Crystal  Space group  Case  Method  Remark  Result  experiment
InGaP2  P3m1  -  CHGNet 0.3.0 (machine-learned potential)  -  cell volume per atom 23 Å3/atom  -
orthorhombic In₂GaP₂As  Imm2  -  GGA-PBEsol  -  calculated minimum direct band gap 0.497 eV  -
monoclinic NaLaZr₂O₆  Cm  -  GGA-PBE  -  unit-cell edge length a 5.913 Å; unit-cell edge length b 5.810 Å; lattice parameter c 8.348 Å; mass density 5.099 g/cm^3; average nearest-neighbor distance ⟨dNN⟩ 2.136 Å; conventional unit-cell parameter β 90.04 °  -
hexagonal HfLu  P6̄m2  -  PET-OMat-S (machine-learned potential)  -  cell volume per atom 25 Å3/atom  -
orthorhombic NiZn₃Ge₂O₈  Pmc2₁  -  PBE+U  -  cell volume per atom 11 Å3/atom  -
trigonal ScGe₂SbTe₅  P3m1  biaxially strained by +1% in the (101̄0) plane, cell otherwise fixed  DFT-LDA  -  mh* (harmonic average over directions) 0.151 m₀  -
rhombohedral Cu₂PI  R3̄m  -  PET-OMat-S (machine-learned potential)  -  cell volume per atom 18 Å3/atom  -
tetragonal KInSe₂  I4̄2d  -  PBE0+D3(BJ)  -  calculated minimum direct band gap 2.881 eV  KInSe2 (C2/c): band gap 2.71 eV (film, UV/visible spectroscopy)
monoclinic ordered Hf₀.₂₅Zr₀.₇₅Si  Pm  fixed HfTi₃Si₄ cell  rev-vdW-DF2  -  electronic DOS in a window of about ±0.2 eV centered on the Fermi energy 0.219 states/eV per atom  -
hexagonal ThCoPb  P6̄2m  -  r2SCAN+rVV10  -  cell volume per atom 22 Å3/atom  -
trigonal In₂GaN₃  P3m1  -  r²SCAN  -  cell volume per atom 14 Å3/atom  -
hexagonal MnTe  P6₃/mmc  -  GGA-PBE  doubtful: it relaxed to a cell whose proportions differ from the given one's by over 8%  DOS at EF 0.658 states/eV per atom; average electron speed at the Fermi level 4.430 10⁵ m/s; spin polarisation near the Fermi level -1.48 %; highest spin magnetic moment among all atomic sites 3.796 μ_B  MnTe (NiAs type, P63/mmc): ordered moment 5 μB (for Mn)
orthorhombic ordered LaMg₁.₅Cd₂.₅  Amm2  -  vdW-DF-C09  -  cell volume per atom 25 Å3/atom  -
Ag3Zn3Ga2  P-6m2  -  LDA (VWN)  -  electronic DOS in a window of about ±0.2 eV centered on the Fermi energy 0.239 states/eV per atom  -
Hf3ZrO8  P1  -  r²SCAN  doubtful  mh* (harmonic average over directions) 2.532 m₀  -
Al2NP  P-6m2  -  PBE+D3(BJ)  -  mass density 2.575 g/cm^3; average nearest-neighbor distance ⟨dNN⟩ 2.110 Å; unit-cell edge length a 3.654 Å; lattice parameter c 5.519 Å; mean bond length between the Al site and its 3 nearest neighbours 2.110 Å  -
beta-quartz GeO2  P6222  at 8 GPa  rigid-ion Morse (force field)  -  cell volume per atom 16 Å3/atom  GeO2 (P42/mnm) at ambient pressure: volume 9.26 Å³/atom (diffraction)
In5Ga2SbAs6  R3m  -  GGA-PBE  -  calculated VBM–CBM gap 0.0 eV  -
rock-salt TiN  Fm3̄m  -  GGA-PBE  -  second-order elastic constant C44 163.8 GPa; Poisson's ratio (Voigt–Reuss–Hill average) 0.227; longitudinal wave velocity of the polycrystalline aggregate 9.883 km/s; vt (polycrystal) 5.875 km/s; Debye characteristic temperature from elastic data 911.0 K  C44 170 GPa (cubic), Poisson's ratio 0.19 (polycrystal, 298 K), longitudinal speed of sound 9.4 km/s (Brillouin scattering), transverse speed of sound 5.72 km/s (Brillouin scattering), Debye temperature 636 K (B1, calorimetric, computed per mole of metal atoms, not per mole of all atoms, low-temperature specific heat)
Zn2SnSiO6  R3  -  PW91  -  mh* (harmonic average over directions) 2.151 m₀  -
Sn5Si9  R3m  -  MACE-MPA-0 (machine-learned potential)  -  G_Hill 27.70 GPa; E_VRH 73.66 GPa; second-order elastic constant C11 113.0 GPa; second-order elastic constant C12 54.88 GPa; second-order elastic constant C13 47.78 GPa; second-order elastic constant C33 121.7 GPa  -
tetragonal YScN₂  P4/mmm  -  GGA-PBEsol  -  G_Hill 141.3 GPa; E_VRH 338.4 GPa; second-order elastic constant C11 372.8 GPa; second-order elastic constant C12 93.77 GPa; second-order elastic constant C13 90.86 GPa; second-order elastic constant C33 381.2 GPa  -
trigonal Ga₆P₃As₂Sb  P3m1  -  PBE0  doubtful: the step to a band edge, which was taken from another method's bands, may not hold here  calculated VBM–CBM gap 0.6 eV  -
Ba2PbSnO6  P4/mmm  -  r²SCAN  -  unit-cell edge length a 4.215 Å; lattice parameter c 8.444 Å; mass density 7.710 g/cm^3; average nearest-neighbor distance ⟨dNN⟩ 2.255 Å; shortest Pb nearest-neighbour distance 2.107 Å; maximum distance from Pb to its first-shell neighbors 2.184 Å  -